Simulation summary

formula, space group, case, experiment, method, remark, result
perite PbBiO2Cl, -, -, "optical gap 2.45 eV (at an unstated temperature, by diffuse reflectance, on a powder)", SCAN, -, calculated bandgap energy 2.35 eV
tetragonal MoSi2, -, -, "C33 514 GPa (C11b, single crystal, 0 K values), C44 207 GPa (C11b, single crystal, 0 K values), C66 193.6 GPa", r²SCANh, -, single-crystal elastic constant C33 563 GPa; single-crystal elastic constant C44 223 GPa; single-crystal elastic constant C66 212 GPa
RbPb2Br5, I4/mcm, -, -, r²SCAN0, -, E_form -1.38 eV per atom
Ba6BiB3S12, P2_1/c, -, -, r²SCAN+D4, -, a 12.936 Å; b-axis lattice constant 21.168 Å; c-axis lattice parameter 8.408 Å; lattice angle β 101.66 degrees
chalcopyrite ZnGeP2, I-42d, -, a = 5.467 Å, OFR2, -, a 5.426 Å; c-axis lattice parameter 10.695 Å
hexagonal perovskite Ba5Ta4O15, -, -, volume 14.23 Å³/atom (diffraction), DFT (PBE), -, mean atomic volume 14.7 Å³/atom
La3S4, I-43d, -, bulk modulus 74 GPa, r²SCANh, -, B_0 84 GPa
barium mercury sulfide Ba2HgS5, Pnma, geometry optimized at the r²SCAN+rVV10 level, -, "G₀W₀@r²SCAN, plus r²SCAN's shift by spin-orbit coupling", -, calculated bandgap energy 3.25 eV
rubidium tin bromide RbSn2Br5, I4/mcm, -, -, r2SCAN meta-GGA, -, E_form -1.16 eV per atom
ZnB12O14(OH)10, P2_1/c, -, "volume 8.94 Å³/atom (296 K, diffraction)", r²SCAN0, -, mean atomic volume 8.8 Å³/atom
lacunar spinel GaNb4S8, -, -, -, vdW-DF-cx, -, spin contribution to the Nb magnetic moment 0.00 μB
Fe2SiO4, Pnma, -, -, AM05, in its own antiferromagnetic order, magnetic moment per atom 0.00 μB per atom